formula & space group & case & measured & method & V/N [Å3/atom] \\
\hline
TlFeLa₃ & P6₃/mmc & - & - & r2SCAN & 29 \\
Rh₂MnTiSc₂ & P3̄m1 & - & - & r2SCAN & 16 \\
Fe5Ga3 & I4/mmm & - & - & r2SCAN & 13 \\
ZrCrCuS₄ & P4₁22 & - & - & r2SCAN & 19 \\
TlCd5O(OH)6F5 & P1 & - & - & r2SCAN+rVV10 & 11 \\
MgCd2As2 & P42/nmc & - & - & r2SCAN+rVV10 & 25 \\
HfZn₃PN₅ & P2₁/c & - & - & r2SCAN+rVV10 & 11 \\
SrMgIn2O5 & Pnma & - & - & r2SCAN & 12 \\
MoBaS₄ & I4₁/a & - & - & r2SCAN & 29 \\
RuTc₅Sb & P2₁/m & - & - & r2SCAN & 16 \\
InSiS & P3̄m1 & - & - & r2SCAN+rVV10 & 24 \\
TiBa₄As₄ & P4̄3n & - & volume 33.94 Å³/atom (diffraction) & r2SCAN & 34 \\
BaFe2TiO6 & C2/m & - & - & r2SCAN+U & 13 \\
FeMn₃Nb₁₂ & Fm3̄ & - & - & PBEsol & 16 \\
monoclinic Co₃Se₄ & - & - & volume 16.29 Å³/atom (diffraction) & r2SCAN & 17 \\
Cu₂KF₆ & Ima2 & - & - & r2SCAN+rVV10 & 14 \\
Os₂Tc₂Ti₃Sb₂ & R3̄m & - & - & r2SCAN & 17 \\
Au₃AsSe₄ & I4̄2m & - & - & r2SCAN+D4 & 25 \\
SnAl₂ZnO₅ & I4mm & - & - & r2SCAN+rVV10 & 13 \\
Bi₃SbTe₆ & P2₁/m & - & - & r2SCAN+rVV10 & 36 \\
Sc3CoC4 & Immm & - & volume 11.11 Å³/atom (293 K, diffraction) & r2SCAN & 11 \\
W₂LaAs₅ & P4/mmm & - & - & r2SCAN+rVV10 & 19 \\
Ni₂FeO₅B & Cmcm & - & Ni2FeO5B (Pbam): volume 9.38 Å³/atom (diffraction) & r2SCAN+U & 9 \\
CaHfGe2 & R-3m & - & - & r2SCAN & 24 \\
Pd₂NbYSe₅ & P1 & - & - & r2SCAN+rVV10 & 23 \\
inverse spinel Ga₂NiO₄ & Imma & - & - & r2SCAN+U & 10 \\
Sn₂TiSiS₆ & P1̄ & nonmagnetic calculation & - & r2SCAN+rVV10 & 23 \\
Al₂Ba₂Se₅ & Pbca & - & - & r2SCAN & 29 \\
LiMgPdSn-type RuCoVSi & - & - & - & r2SCAN & 12 \\
FeMnBO₄ & Pnma & - & - & r2SCAN+U & 10 \\
WSnCoO₆ & P1̄ & - & - & r2SCAN+U+rVV10 & 11 \\
AlCsTe₂ & C2/c & - & - & r2SCAN+rVV10 & 40 \\